Calculated properties

Task: estimate the HSE06 result for Hg2GeTe4 in No. 121.
Answer: calculated energy band gap 1.15 eV
In the lab, Hg2GeTe4 (I-4) shows a band gap of 0.4 eV (polycrystal, Goldsmid-Sharp estimate from the measured Seebeck maximum).

Q: What does r2SCANh give for sodium bismuth oxide (NaBiO2) in No. 15?
A: The calculated energy band gap is 2.13 eV.

Task: estimate the r²SCAN result for beryllium carbonate (BeCO3) in No. 70.
Answer: calculated energy band gap 6.31 eV

Task: estimate the HSE06 result for cesium gold nitride (Cs3Au2N3) in No. 164.
Answer: calculated energy band gap 2.68 eV